Computed values

2H-AuAlO₂ by HSE06@PBE → calculated minimum direct energy gap 2.451 eV
BiSbSe3, sheet, +4% biaxial strain in its plane by hybrid DFT (HSE06) → calculated minimum direct energy gap 1.386 eV
SnSiO₄ [I4₁/a, No. 88] by GLLB-SC → calculated minimum direct energy gap 3.962 eV
ScGaP2O8 [P-4], -1% biaxial strain in the (001) plane by DFT-PBEsol → calculated minimum direct energy gap 5.040 eV
Pb₂TiHfO₆ [Amm2, No. 38] by HSE03 → calculated minimum direct energy gap 3.150 eV
SnMgO₂ [P2₁/m, No. 11], biaxially strained by -1% in the (001) plane by DFT-PBEsol → calculated minimum direct energy gap 2.252 eV
W2SSe3 [Pmn21], +3.6% shear strain between [100] and [010] by r2SCAN+rVV10 → calculated minimum direct energy gap 1.358 eV
In₂Ga₆TeSe₇ [P3m1, No. 156] by HSE06@PBE → calculated minimum direct energy gap 1.013 eV
InOCl, sheet by DFT-PBE → calculated minimum direct energy gap 3.066 eV
monoclinic zirconia by DFT-PBE → calculated minimum direct energy gap 3.695 eV [measured: smallest direct gap 5.3 eV (monoclinic, electron energy loss spectroscopy)]
In2AlGaP3As [Pmm2], at 2 GPa by DFT-PBE → calculated minimum direct energy gap 1.002 eV
In₃AlN₄ [P4̄3m, No. 215] by GW (G₀W₀@PBE) → calculated minimum direct energy gap 1.134 eV
Bi₂AsSb₃Se₄Te₅, freestanding sheet, -1.2% uniaxial strain along the shortest lattice vector by DFT (LDA) → calculated minimum direct energy gap 0.798 eV
InGa₂Al₃N₆ [Cm, No. 8] by DFT-PBE → calculated minimum direct energy gap 1.933 eV
MgCdSSe [Pmm2], +0.5% uniaxial strain along [010] by DFT-PBE → calculated minimum direct energy gap 1.669 eV
Cu₂InAlO₄ [P3̄m1, No. 164], biaxially strained by +2% in the (101̄0) plane by DFT-PBEsol → calculated minimum direct energy gap 1.102 eV